1. ordered Al0.5In0.5Sb (space group P-4m2, tetragonal): DFT (PBE) volume 33.1 Å³ per atom
2. platinum germanide (PtGe4) (space group P4/nbm, tetragonal): rev-vdW-DF2 energy of formation -0.10 eV per atom
3. magnesium tin arsenide (Mg2Sn2As3) (space group R3m, rhombohedral), (11-20) face, 4.0 Å film: DFT (LDA) work function 4.95 eV
4. niobium tungsten sulfide (NbWS4), neutral S vacancy defect (next to 2 Nb and 1 W) in a sheet, 36-atom cell, from the pure elements: MACE-MPA-0 (machine-learned potential) defect formation energy 2.62 eV
5. L10 NiFe(110) surface (space group P4/mmm, tetragonal), 8.9 Å film: DFT (PBEsol) work function 4.36 eV
6. intermetallic MoCrAl(110) surface (space group I4mm, tetragonal), 4.4 Å film: DFT (r2SCAN) (remark: doubtful) density of states within about 0.2 eV of the Fermi level 0.895 states/eV per atom
7. lanthanum copper indium oxide (LaCu2InO4) (space group P-1, triclinic), Hg on the In site, 1 in 4: DFT (r2SCAN) net spin moment of the cell 1 μB, largest spin moment on one atom 0.201 μB
8. MgZn3O4 (space group P3m1), neutral Zn vacancy (site 2 of 3), 32-atom cell: DFT (PBE) mean outward shift of the defect site's first shell of neighbours 0.189 Å, largest shift of a host atom 0.278 Å
9. ordered In0.5Ga0.25Al0.25N (space group P3m1, trigonal), neutral Al-on-Ga antisite (site 1 of 2), 48-atom cell: HSE06@PBE calculated widest gap near the Fermi level 1.205 eV, calculated gap between filled and empty levels 1.205 eV
10. Na5AgF6 (space group P2/m), neutral F vacancy (site 3 of 4), 24-atom cell, from the pure elements: SevenNet-0 (machine-learned potential) defect formation energy 4.45 eV
11. ReW3S6Se2 (space group P3m1, trigonal): PBE+D3(BJ) (remark: doubtful: the average over energy may be far from the value at the Fermi level itself, and can even change the other way) density of states within about 0.4 eV of the Fermi level 0.241 states/eV per atom
12. magnesium iron boride (MgFeB4) (space group P6/mmm, hexagonal): DFT (PBEsol) net moment 0.35 μB per atom
13. ordered Ta0.5Nb0.5SeSI2, 2D sheet: DFT (r2SCAN) (remark: doubtful: it includes the strain energy of another functional's geometry) energy of mixing from NbSeSI2 and TaSeSI2 as such sheets -1.701 meV/atom
14. In2NAs (space group P3m1): DFT (PBEsol) volume 21.3 Å³ per atom
15. NaAlSi (space group P4/nmm), neutral Si vacancy, under +0.75% of biaxial strain in the (001) plane, 24-atom cell: DFT (PBEsol) density of states within about 0.4 eV of the Fermi level 0.207 states/eV per atom
16. intermetallic Ru2Al3 (space group I4/mmm, tetragonal): WC density of states within about 0.4 eV of the Fermi level 0.319 states/eV per atom
17. zirconium tin oxide (ZrSnO4) (space group I41/amd, tetragonal): DFT (PBE) lattice constant a 6.861 Å, lattice constant c 6.890 Å, density 5.610 g/cm³, mean distance to the nearest neighbour 1.988 Å, mean distance from Sn to its 4 nearest neighbours 1.959 Å
18. ordered Ba0.5Sr0.5Zr0.5Ti0.5O3 (space group Pmmm, orthorhombic): DFT (LDA) mean distance from Sr to its 12 nearest neighbours 2.826 Å
19. 2H-aluminum phosphide(10-10) surface, 13.4 Å film: MS2 ionization potential 5.93 eV
20. strontiofluorite (strontium fluoride), (111) face, 10.0 Å film: DFT (PBEsol) ionization potential 7.74 eV [measured: SrF2 (Fm-3m): ionisation energy = 10.96 eV (printed as work function, counted from valence band top)]
21. CdZnSSe (space group P3m1): DFT (PBEsol) calculated band gap 0.47 eV [measured: Cd0.5Zn0.5S0.5Se0.5 (wurtzite, P63mc): band gap = 2.43 eV (film, 300 K, optical transmission)]
22. Ga2AlAsSb2 (space group C2, monoclinic): DFT (r2SCAN) lattice constant a 5.993 Å, lattice constant b 17.95 Å, lattice constant c 4.234 Å
23. stishovite (SiO2) (space group P42/mnm), (110) surface, 9.0 Å film: PBE+D3 electron affinity 4.32 eV [measured: SiO2 (amorphous): electron affinity = 0.9 eV (300 K, approximate)]
24. rock-salt InN (space group Fm-3m), (001) surface, 20.9 Å film: WC density of states within about 0.2 eV of the Fermi level 0.047 states/eV per atom
25. Zr3Ti4NbN8 (space group Pm): DFT (PBEsol) (remark: doubtful: it includes the strain energy of another functional's geometry) energy of formation -1.80 eV per atom
26. InSe (space group R3m), sheet, 1 layer: PBE+D3(BJ) mean electron mass 0.18 electron masses
27. RbO3Br(11-20) surface (space group R3m, rhombohedral), 12.3 Å film: PBE0@PBE calculated smallest direct gap 6.442 eV
28. ordered In2S2Te0.5Se0.5 (space group P1, triclinic): DFT (PBE) mean distance from Te to its 4 nearest neighbours 2.920 Å
29. ordered In0.5Ga0.5Sb (space group Cm, monoclinic), neutral Ga vacancy defect, 36-atom cell: DFT (PBEsol) mean outward shift of the defect site's first shell of neighbours -0.168 Å, largest shift of a host atom 0.782 Å
30. copper indium fluoride (CuInF4) (space group C2/m, monoclinic), (100) face, 6.9 Å film: DFT (PBEsol) work function 5.26 eV
31. cubic antiperovskite Ca3NSb: DFT (PBE) highest zone-centre vibration of the computed cell 410.0 cm⁻¹
32. cadmium magnesium zinc oxide (CdMgZnO3) (space group Cm, monoclinic): DFT (PBE) density 5.045 g/cm³, mean distance to the nearest neighbour 2.029 Å, lattice constant a 12.49 Å, lattice constant b 3.392 Å, lattice constant c 8.002 Å, β of the conventional cell 103.8 °